DFT results

We ran PBEsol on orthorhombic CsBeF3 (P212121) (remark: doubtful) and found that its hole effective mass (harmonic mean over directions) is 5.884 m₀.

Measurements on V2CGe (P63/mmc) find a band gap of 0 eV (MAX phase, a metal, no gap). When MAX-phase V2CGe is calculated with HSE06, the theoretical electronic band gap is 0.00 eV.

We ran BEEF-vdW on Sb_Te (next to 2 Nb and 1 V) in a sheet of Nb3VTe8 (with 12.5% antimony) (remark: not the ground state; doubtful) and found that its electron work function is 4.88 eV.

When Zn_Mg in tetragonal Rb2MgMnF6 (P4/mmm) (1 in every 4 substituted) is calculated with DD-r²SCANH (remark: not the ground state), the theoretical largest Eg near the Fermi energy is 8.213 eV, the theoretical electronic gap between occupied and empty levels is 8.213 eV, the net μ_spin per cell is 20 Bohr magnetons and the maximum local spin moment is 4.496 Bohr magnetons.

We ran PBEsol+D3 on a sheet of InGa3Se3S (Pm) (1 layer) and found that its valence band maximum below the vacuum level is 5.74 eV.

When a sheet of AsS2 (C2) (2 layers) is calculated with r²SCAN+D3(BJ)-ATM, the hole effective mass (harmonic mean over directions) is 0.494 m₀.

Experiment gives MgCu2SiS4 (Pmn21) a band gap of 3.2 eV (powder, UV/Vis/NIR diffuse reflectance). We ran HSE06 on tetragonal MgCu2SiS4 (I-42m) and found that its theoretical largest Eg near the Fermi energy is 2.986 eV and its theoretical electronic gap between occupied and empty levels is 2.986 eV.

When the (010) face of monoclinic Sb2Se3 (P21/m) (t_film = 6.0 Å) is calculated with SOGGA (remark: doubtful: it includes the strain energy of another functional's geometry), the γ_surf is 0.46 J/m².

When KLiS (P63/mmc) is calculated with r²SCAN+D3(BJ)-ATM, the cell volume per atom is 22.2 Å3/atom.

When Au_Ag (site 2 of 2) in rhombohedral NaScAg2Cl6 (R3) (1 in every 8 substituted) is calculated with PBEsol, the energy of substitution is 1.15 eV.

When monoclinic Cd2MgHg3Zn2S8 (C2) is calculated with PET-OMAD-S (machine-learned potential), the cell volume per atom is 23.1 Å3/atom.

We ran HSE06 on a sheet of Nb3Se2 (remark: doubtful) and found that its DOS within ~0.4 eV of EF is 0.322 states/eV per atom.

We ran r²SCAN on neutral V_Ca in tetragonal CaCo2SiGe (I4mm) (simulation box of 25 atoms) and found that its DOS within ~0.4 eV of EF is 0.478 states/eV per atom.

We ran rVV10 on Sb_V in 1T-VSe2 (1 in every 9 substituted) and found that its lattice constant a is 3.502 Å, its length of lattice vector c is 6.081 Å, its average nearest-neighbor distance at the 6-coordinate dopant site is 2.699 Å and its change in average atomic volume is 3.296 %.

When the (010) face of monoclinic CsZnAs (C2/m) (t_film = 4.2 Å) is calculated with PET-OMat-S (machine-learned potential), the γ_surf is 0.36 J/m².

When neutral Sr_La (site 3 of 3) in orthorhombic SrLa3Ti4O12 (Pmm2) (40-atom host supercell, chemical potentials taken from the elemental phases) is calculated with PBEsol, the ΔEf is -0.01 eV.

When Sb_Te (site 1 of 2) in triclinic Pt4S3Se3Te2 (P1) (1 in every 4 substituted) is calculated with MS-B86bl, the DOS within ~0.4 eV of EF is 0.310 states/eV per atom.

We ran TM on Na_Sr in rhombohedral Sr2Ir3Rh (R-3m) (1 in every 8 substituted) (remark: doubtful: it includes the strain energy of another functional's geometry) and found that its energy of substitution is 1.41 eV.

We ran HSE06 on orthorhombic Sr3Cu2O5 (Immm) (remark: doubtful: it includes the strain energy of another functional's geometry) and found that its formation energy from the elements is -1.90 eV per atom.

We ran HSE06 on the (10-11) face of trigonal YCr2O6 (P-31m) (t_film = 12.7 Å) and found that its E_vac − E_CBM is 4.93 eV.

We ran r²SCAN on the (10-10) face of trigonal Mn2AlO6 (P-31m) (t_film = 16.3 Å) and found that its total magnetic moment per atom is 0.56 μ_B/atom.

We ran HSE06 on tetragonal V5MoFe2 (I4/mmm) and found that its DOS within ~0.4 eV of EF is 0.404 states/eV per atom.

When trigonal BaSrZn2Sn2 (P-3m1) is calculated with HSE06, the theoretical electronic band gap is 0.00 eV.

We ran PBEsol on the (10-10) face of trigonal CsVMo2O8 (P-3m1) (t_film = 4.9 Å) and found that its maximum local spin moment is 0.338 Bohr magnetons.

We ran r²SCAN on the (001) face of orthorhombic TlNiO3 (Pnma) (t_film = 7.8 Å) and found that its γ_surf is 1.12 J/m².

We ran PBEsol on the (100) face of tetragonal SrIr2As2 (I4/mmm) (t_film = 4.0 Å) and found that its γ_surf is 1.07 J/m².

We ran HSE06 on a slab model of the (10-10) surface of LaRuZn (about 12 Å thick, orientation given in the ordered crystal's axes, with yttrium in place of the outermost lanthanum) and found that its DOS within ~0.2 eV of EF is 0.513 states/eV per atom.

We ran optPBE-vdW on Y6Pd4MgGa (I4/mmm) and found that its DOS within ~0.4 eV of EF is 0.705 states/eV per atom and its energy of mixing ΔE_mix (reference states: Y3Pd2Mg and Y3Pd2Ga, both in space group P4/mmm) is 1.01 meV/atom.

When neutral V_O (site 4 of 4) in orthorhombic NaNpCO5 (Pmn21) (simulation box of 32 atoms) is calculated with HSE06, the theoretical electronic gap between occupied and empty levels is 3.680 eV, the net μ_spin per cell is 8 Bohr magnetons and the maximum local spin moment is 2.143 Bohr magnetons.

When Cu_Co (next to 6 Co, 2 Ge and 3 Si) in trigonal Co7Ge3Si (P3m1) (1 in every 21 substituted) is calculated with PBEsol+DMFT, the highest long-lived on-site d-electron moment in the paramagnetic (PM) phase is 0.626 Bohr magnetons and the max. instantaneous d moment is 1.534 Bohr magnetons.

We ran PBEsol on neutral V_Se (3-fold site) in monoclinic Ti2Se3 (P21/m) (30-atom supercell, Se-rich conditions) and found that its ΔEf is 3.21 eV.

We ran BEEF-vdW on the (100) surface of BaAgSF (P4/nmm) (4.2 Å film) and found that its valence band maximum below the vacuum level is 4.62 eV.